Within r2SCAN+D3(BJ), an indium-for-tin substitution in monoclinic Br6SnZr [C2/m, no. 12] (1-in-4 replacement) is found to have a cell length a of 6.938 Å, a b of 11.53 Å, a cell parameter along the c axis of 6.868 Å, a mean dopant-site bond length (CN = 6) of 2.853 Å and a change in average atomic volume of -0.786 %.
tetragonal B2CCeRh2 [I4/mmm, no. 139] was studied in DFT (r2SCAN), where its cell length a equals 3.837 Å, its cell parameter along the c axis equals 10.17 Å, its volumetric mass density equals 8.418 g cm⁻³, its mean NN distance equals 1.932 Å and its minimum distance between any two atoms equals 1.505 Å. When it is measured, a = 3.843, c = 10.176 Å (diffraction).
Within DFT (r2SCAN), a rhodium-for-titanium substitution in γ-titanium monoaluminide (doped with 12.5% rhodium) is found to have a cell length a of 2.822 Å, a cell parameter along the c axis of 3.954 Å, a mean dopant-site bond length (CN = 12) of 2.796 Å and a change in average atomic volume of -1.913 %.
layered LiCrO2 [R-3m] was studied in DFT (r2SCAN) (remark: not the ground state), where its cell length a equals 2.922 Å and its cell parameter along the c axis equals 14.26 Å. In the lab, LiCrO2 (R-3m) shows a = 2.896, c = 14.34 Å (layered).
Within DFT (r2SCAN), a bromine-for-arsenic substitution (6-fold site) in monoclinic tungsten diarsenide (WAs2) [C2/m, no. 12] (doped with 12.5% bromine) is found to have a cell length a of 9.316 Å, a b of 3.489 Å, a cell parameter along the c axis of 7.503 Å, a mean dopant-site bond length (CN = 6) of 2.791 Å and a change in average atomic volume of 4.620 %.
Within DFT (r2SCAN), triclinic Hg10SSeTe8 [P1, no. 1] is found to have a cell length a of 4.587 Å, a b of 7.920 Å and a cell parameter along the c axis of 18.86 Å.
Co substituting for Mg in ilmenite-type MgGeO3 [R-3] (25% Co) was studied in hybrid DFT (HSE06), where its cell length a equals 4.940 Å, its cell parameter along the c axis equals 13.79 Å, its mean dopant-site bond length (CN = 6) equals 2.125 Å and its change in average atomic volume equals 0.438 %.
Within DFT (r2SCAN), a mercury-for-silver substitution in trigonal Ag2F6Ir [P-31m, no. 162] (1-in-6 replacement) is found to have a cell length a of 5.561 Å, a cell parameter along the c axis of 4.861 Å, a mean dopant-site bond length (CN = 6) of 2.340 Å and a change in average atomic volume of -1.589 %.
ZrIrCuAl [F-43m] was studied in DFT (r2SCAN), where its cell length a equals 6.289 Å, its volumetric mass density equals 9.986 g cm⁻³, its mean NN distance equals 2.723 Å and its minimum distance between any two atoms equals 2.723 Å.
Within DFT (PBEsol), NiF3 [R-3] is found to have a cell length a of 4.792 Å, a cell parameter along the c axis of 12.89 Å, a volumetric mass density of 4.498 g cm⁻³, a mean NN distance of 1.838 Å and a minimum distance between any two atoms of 1.829 Å.
Within DFT (r2SCAN), monoclinic S2Te3Y6Zn [C2/m, no. 12] is found to have a cell length a of 7.163 Å, a b of 12.38 Å and a cell parameter along the c axis of 7.411 Å.
ZnGa2O4 [Imma] was studied in DFT (r2SCAN), where its cell length a equals 5.811 Å, its b equals 5.934 Å and its cell parameter along the c axis equals 8.328 Å.
A gold-for-zinc substitution in hexagonal Cu3Zn [P6_3/mmc, no. 194] (1-in-6 replacement) was studied in DFT (r2SCAN), where its cell length a equals 5.160 Å, its cell parameter along the c axis equals 4.213 Å, its mean dopant-site bond length (CN = 12) equals 2.626 Å and its change in average atomic volume equals 1.739 %.
Within DFT (r2SCAN), HfCu8In3 [P1] is found to have a cell length a of 4.967 Å, a b of 4.967 Å and a cell parameter along the c axis of 8.633 Å.
Within r2SCAN+D3(BJ), an antimony-for-sulfur substitution (site 1 of 7) in trigonal S7SeSn2Ta2 [P3m1, no. 156] (1-in-28 replacement) is found to have a cell length a of 3.535 Å, a cell parameter along the c axis of 24.16 Å, a mean dopant-site bond length (CN = 3) of 2.850 Å and a change in average atomic volume of 1.309 %.
An indium-for-tungsten substitution in D019 Ir3W (1-in-6 replacement) was studied in DFT (r2SCAN), where its cell length a equals 5.520 Å, its cell parameter along the c axis equals 4.422 Å, its mean dopant-site bond length (CN = 12) equals 2.793 Å and its change in average atomic volume equals 1.018 %.
trigonal Cd2MgO4Zn [P3m1, no. 156] was studied in DFT (r2SCAN), where its cell length a equals 3.399 Å and its cell parameter along the c axis equals 22.35 Å.
Within DFT (r2SCAN), a calcium-for-copper substitution in tetragonal CdCu2GeTe4 [I-42m, no. 121] (1-in-8 replacement) is found to have a cell length a of 6.265 Å, a cell parameter along the c axis of 12.22 Å, a mean dopant-site bond length (CN = 4) of 2.980 Å and a change in average atomic volume of 4.575 %.
Within DFT (r2SCAN), Ge substituting for Ga (site 1 of 3) in In3Ga3As2Sb4 [Pmm2] (1 in 6) is found to have a cell length a of 4.398 Å, a b of 4.412 Å, a cell parameter along the c axis of 18.61 Å, a mean dopant-site bond length (CN = 4) of 2.709 Å and a change in average atomic volume of 0.967 %.
orthorhombic hafnium(IV) sulfide (HfS2) [Cmc2_1, no. 36] was studied in r2SCAN+D3(BJ), where its cell length a equals 3.623 Å, its b equals 6.272 Å, its cell parameter along the c axis equals 11.85 Å, its volumetric mass density equals 5.984 g cm⁻³, its mean NN distance equals 2.534 Å and its average distance between Hf and its 6 nearest neighbours equals 2.534 Å. Experiment gives HfS2 (P-3m1) a density of 6.03 g/cm³.
A silver-for-lead substitution in tetragonal plumbous oxide (doped with 6.25% silver) was studied in r2SCAN+D3(BJ), where its cell length a equals 4.010 Å, its cell parameter along the c axis equals 4.973 Å, its mean dopant-site bond length (CN = 4) equals 2.122 Å and its change in average atomic volume equals -0.248 %.
orthorhombic indium(II) sulfide was studied in DFT (PBEsol), where its cell length a equals 4.365 Å, its b equals 10.70 Å and its cell parameter along the c axis equals 3.949 Å. In experiments on it, a = 4.443, b = 10.642, c = 3.94 Å (diffraction, on the paper's own axes).
Ge substituting for Si in LaRhSi [P213] (1 in 8) was studied in DFT (r2SCAN), where its cell length a equals 6.404 Å, its mean dopant-site bond length (CN = 3) equals 2.406 Å and its change in average atomic volume equals 0.525 %.
Within DFT (r2SCAN), Zn substituting for In (next to 8 In, 2 La and 2 Y) in LaYIn6 [P4/mmm] (1 in 24) is found to have a cell length a of 4.683 Å, a cell parameter along the c axis of 9.345 Å, a mean dopant-site bond length (CN = 12) of 3.266 Å and a change in average atomic volume of -0.910 %.